DFT results

orthorhombic WMo3S8 in Imm2 by rev-vdW-DF2 -> volume 17.9 Å³ per atom
Mn2AuZn in P4/mmm, -1.5% uniaxial strain along [001] by CHGNet 0.3.0 (machine-learned potential) -> volume 15.7 Å³ per atom
orthorhombic SnGeSi2O8 in Cmm2 by PBE+rVV10L -> volume 9.4 Å³ per atom
trigonal Ge2Ga2S5 in P-3m1 by DFT-LDA -> volume 18.2 Å³ per atom
tetragonal BaSnZr2O6 in P4/mmm by DFT (PBEsol) -> volume 14.4 Å³ per atom
rhombohedral In3Ga3WO12 in R3 by revTPSS -> volume 11.5 Å³ per atom
trigonal WMo2 in P-3m1, uniaxial strain ε = -1.2% along [0001] by EAM (force field) -> volume 15.7 Å³ per atom
cubic Ba2SnPbO6 in Fm-3m by MACE-MPA-0+D3(BJ) (machine-learned potential) -> volume 15.2 Å³ per atom
orthorhombic Pb2AsNbO6 in Pmm2 by SevenNet-l3i5 (machine-learned potential) -> volume 16.2 Å³ per atom
tetragonal TiNiSi2 in P4/mmm, biaxial ε_∥ = +3%, (001) plane by DFT-LDA -> volume 12.5 Å³ per atom
orthorhombic In4NAs3 in Amm2 by PET-OMAD-S (machine-learned potential) -> volume 24.7 Å³ per atom
In3Sn in Cmmm, +0.75% biaxial strain in the (010) plane by PET-OMAD-S (machine-learned potential) (remark: doubtful: it relaxed to a cell whose proportions differ from the given one's by over 8%) -> volume 25.8 Å³ per atom
B20 MnSi in P213 by PET-OMat-S (machine-learned potential) -> volume 11.6 Å³ per atom; vs observed: volume = 11.82 Å³/atom (diffraction)
orthorhombic TaNbP2 in Imm2, uniaxial strain ε = -1% along [100] by MACE-MPA-0 (machine-learned potential) -> volume 15.4 Å³ per atom
L21 AuCuZn2 by r2SCAN meta-GGA -> volume 14.1 Å³ per atom; vs observed: volume = 14.26 Å³/atom (diffraction)
trigonal Si7C in P3m1, uniaxial strain ε = +1.6% along [11-20] by DFT (PBE) -> volume 18.0 Å³ per atom
orthorhombic In2Al2P3As in Amm2 by PET-OMAD-S+D3(BJ) (machine-learned potential) -> volume 22.7 Å³ per atom
argutite (GeO2), at 6 GPa by r2SCAN meta-GGA -> volume 9.1 Å³ per atom; vs observed: GeO2 (P42/mnm) at ambient pressure: volume = 9.22 Å³/atom (diffraction)
monoclinic Ti7NiSi8 in Cm, biaxial ε_∥ = +1.6%, (100) plane by MACE-MPA-0 (machine-learned potential) -> volume 14.8 Å³ per atom
AlGaNAs in Cm by DFT (PBEsol) -> volume 16.3 Å³ per atom
trigonal Si2CGe in P3m1, biaxial ε_∥ = -1%, (10-10) plane by PET-OMAD-S (machine-learned potential) -> volume 14.8 Å³ per atom
trigonal CdMn3Te4 in P-3m1, at 1.5 GPa by optB86b-vdW -> volume 23.6 Å³ per atom
Li2PbNAs in P4/mmm by PET-OMAD-S (machine-learned potential) -> volume 16.0 Å³ per atom
orthorhombic W2Co2CS in Pmn21, uniaxial strain ε = +2% along [010] by SevenNet-0 (machine-learned potential) -> volume 11.6 Å³ per atom